Simulation summary

## CoAgGe2 (Pmn21, orthorhombic), P = 3 GPa
LDA results
N(E) within ~0.2 eV of E_F: 0.384 states/eV per atom

## InAlN2 (P3m1), +0.5% biaxial strain in the (0001) plane
PBE results
remark: doubtful
direction-averaged optical dielectric constant: 6.393
directionally averaged long-wavelength refractive index: 2.528

## Cd6Se5Te (Cm, monoclinic), under biaxial strain of +1.6% in the (100) plane
PBEsol results
theoretical VBM–CBM gap: 0.54 eV

## FeGeSi (Fmmm, orthorhombic)
TPSS results
theoretical VBM–CBM gap: 0.00 eV

## Zr2Co2PSb (R3m), at 3 GPa
PBE results
relative volume change: -1.928 %

## Mo3Cr3Sn2 (R32, rhombohedral)
PET-OMat-S (machine-learned potential) results
remark: without LO-TO splitting
highest Γ-point phonon frequency: 247 cm^-1

## ordered Ga0.125Al0.875N (Pmm2, orthorhombic), +1% [001] uniaxial strain
PBEsol results
remark: doubtful
m_h* (harmonic average over directions): 1.095 m_0

## RbYS2 (R-3m, rhombohedral), under biaxial strain of -2% in the (11-20) plane
PBEsol results
theoretical lowest direct band-gap energy E_dir: 2.788 eV

## ordered W0.5Mo0.5S2 (P-6m2, hexagonal)
LDA+SOC results
theoretical VBM–CBM gap: 0.70 eV
experiment: W0.5Mo0.5S2 (alloy, P63/mmc): band gap = 1.4 eV (photoluminescence at ambient conditions)

## aluminum orthotantalate (AlTaO4) (Cmc21, orthorhombic), +1.5% [001] uniaxial strain
LDA results
remark: doubtful
m_h* (harmonic average over directions): 1.380 m_0

## HfTa2NbC4 (Cm, monoclinic)
r2SCAN results
N(E) within ~0.2 eV of E_F: 0.289 states/eV per atom

## CoNi4Si10 (Immm), -3% biaxial strain in the (100) plane
LDA results
N(E) within ~0.4 eV of E_F: 0.210 states/eV per atom

## ScGe2SbSe5 (P3m1, trigonal)
GLLB-SC results
remark: doubtful
m_e*: 0.59 m_0

## Cd3S2Se (P3m1, trigonal)
HSE06 results
theoretical VBM–CBM gap: 1.81 eV

## Mg2HfSiO6 (R3, rhombohedral)
GW (G0W0@PBEsol) results
theoretical lowest direct band-gap energy E_dir: 6.985 eV

## ordered Ge0.25Si0.75O2 (P321, trigonal)
rigid-ion Morse (force field) results
atomic volume: 17.6 Å³/atom